First-principles data

[GFN1-xTB (tight binding)] In6As5Sb in Pmm2, no. 25: volume = 29.1 Å^3/atom
[DFT-r2SCAN] CoSbS (cobalt antimony sulfide) in Pca2_1, no. 29: heat of formation = -0.36 eV/atom
[r²SCAN+D3(BJ)-ATM] TaAu5 in C2/m, no. 12, (001) in-plane biaxial strain of -1.5%: calculated band gap = 0.00 eV
[DFT-r2SCAN] Sr8RuIr3 in Pm-3m, no. 221, under uniaxial strain of +1% in the [111] direction: volume = 31.4 Å^3/atom
[DFT (LDA)] CuAuAg4 in C2/m, no. 12: density of states within about 0.4 eV of the Fermi energy = 0.266 states/eV per atom
[DFT-r2SCAN] MoPAs in Cmc2_1, no. 36, (001) in-plane biaxial strain of -2.25%: minimum optical phonon frequency ω_min at the Γ point (imaginary modes negative) = 148.7 cm⁻¹
[DFT-r2SCAN] Cu5InAl4 in P4/mmm, no. 123: heat of formation = -0.11 eV/atom
[MS0] PbSiN2 in I-42d, no. 122, at the lattice parameters of CaSiN2: calculated minimum direct band gap = 1.058 eV
[mTASK] PVO4 in I4_1/amd, no. 141: density of states within about 0.4 eV of the Fermi energy = 0.210 states/eV per atom, near-EF spin polarization = 100 %, largest atomic spin magnetic moment = 2.130 Bohr magnetons; vs experimental value: PVO4 (Cmcm): ordered moment 0.8 μB (for V, at 2 K, by neutron diffraction, on a powder)
[GW (G0W0 from PBEsol)] alpha-beryllium sulfate, under an applied pressure of 3 GPa: calculated minimum direct band gap = 10.93 eV
[DFT-r2SCAN] Zr2TaSiC4 in P3m1, no. 156, (11-20) in-plane biaxial strain of +1.5%: lattice strain Δd/d0 of the (11-20) planes = -1.188 %
[DFT-PBEsol] In2Al4P5Sb in P3m1, no. 156 (remark: doubtful: the gap is so narrow that the bands may be inverted): reciprocal of the direction-averaged inverse hole effective mass = 0.270 m0
[GFN1-xTB (tight binding)] NbWSSe3 in P3m1, no. 156: density of states within about 0.2 eV of the Fermi energy = 0.789 states/eV per atom, polycrystalline shear modulus in the Voigt-Reuss-Hill approximation = 14.50 GPa, VRH-averaged elastic modulus E = 39.81 GPa, C11 = 112.7 GPa, C12 = 38.91 GPa, C13 = 18.80 GPa
[DFT-HSE06] NiSn in Pm-3m: density of states within about 0.2 eV of the Fermi energy = 0.396 states/eV per atom, ⟨vF⟩ = 7.656 10⁵ m/s
[r²SCAN+SOC] BeHg7SSe7 in P3m1, no. 156: volume = 27.3 Å^3/atom
[HSE12] SrMgPtGe2 in I-4m2, no. 119, +2.25% biaxial strain in (001), no Poisson relaxation: calculated band gap = 0.00 eV
[DFT-HSE06] MnSe (manganese selenide) in Pmc2_1, no. 26, at the lattice parameters of MnS: net magnetization = 0.00 μB per atom
[BEEF-vdW] LiIrSe2 in R-3m, no. 166, at the lattice parameters of LiIrS2 (remark: doubtful: the result may have an error that comes from the set-up or the analysis): minimum optical phonon frequency ω_min at the Γ point (imaginary modes negative) = 161.0 cm⁻¹
[DFT-HSE06] SnZnS2 in R3m, no. 160: calculated band gap = 1.62 eV
[DFT-HSE06] LaAuGa2 in R-3m, no. 166: calculated band gap = 0.00 eV
[vdW-DF3-opt2] HfTaTi3Ir in R3m: volume = 17.0 Å^3/atom
[DFT-r2SCAN] RhIr2 in I4/mmm, on the lattice of RhCu2: resistivity ρ at 300 K = 3.2 micro-ohm cm
[rVV10] MnNiPdS6 in P312, no. 149 (remark: not the ground state; doubtful: it relaxed to a cell whose proportions differ from the given one's by over 8%): net magnetization = 0.31 μB per atom
[vdW-DF2] Ag4Sn2S2Te3Se in P1, no. 1: heat of formation = -0.21 eV/atom